DFT results

hexagonal YRh$_{3}$ [P6$_{3}$/mmc, #194], (20$\bar{2}$1) slab; r2SCAN+rVV10; surface energy 2.31 J/m²
CsCl-type CaCd; derived from r2SCAN, and from the RPA on the lowest face (on RPBE's orbitals, with r2SCAN's relaxation); ratio of shear modulus times atomic spacing to surface energy by the RPA 8.25
monoclinic ordered In$_{0.125}$Al$_{0.875}$N [Cm, #8], (021) slab; r2SCAN+rVV10; surface energy 2.36 J/m²
In3GaP4 [P-43m]; r2SCAN; net magnetic moment 0.00 μB per atom
monoclinic PbHg$_{8}$Zn$_{7}$O$_{16}$ [C2/m, #12]; r2SCANh; calculated band gap 1.71 eV
alpha-Zn$_{2}$V$_{2}$O$_{7}$, silicon-on-vanadium substitution; r2SCAN, against HSE06's band edges; defect's donor level, below the conduction-band bottom 3.47 eV
orthorhombic BiSbS$_{3}$ [Pnma, #62], (100) slab; r2SCAN+D4; surface energy 0.25 J/m²
IrS2 [Pnma]; r2SCAN; formation energy -0.53 eV per atom [measured: formation enthalpy -138 kJ/mol]
zinc-blende BP [F-43m]; r2SCAN; volume 11.7 Å³ per atom [measured: volume 11.68 Å³/atom (diffraction)]
rhombohedral MgPtO$_{3}$ [R$\bar{3}$, #148], (11$\bar{2}$0) slab; r2SCAN; semilocal ionisation energy 7.06 eV; semilocal electron affinity 4.55 eV
rhombohedral K$_{4}$MnF$_{6}$ [R$\bar{3}$c, #167]; r2SCAN+U (remark: the magnetic order is undecided); largest atomic moment 4.26 μB; magnetisation 0.31 T; lead of parallel spins over the best other order 0.0 meV per magnetic atom
orthorhombic Y$_{3}$In$_{5}$ [Cmcm, #63]; r2SCAN+rVV10; calculated band gap 0.00 eV
monoclinic Ni$_{13}$In$_{9}$ [C2/m, #12]; PBEsol; density 9.49 g/cm³; energy above competing phases 25 meV/atom; states at Fermi level 0.54 per eV per atom
IrBe [Pm-3m]; RPBE (remark: −0.63 eV on another face); adsorption energy of NH2 by RPBE -0.14 eV
orthorhombic Ti$_{2}$NbTl [Cmcm, #63]; r2SCAN; net magnetic moment 0.00 μB per atom
orthorhombic Y$_{2}$HfCu$_{4}$Ge$_{4}$ [Imm2, #44]; r2SCAN; net magnetic moment 0.00 μB per atom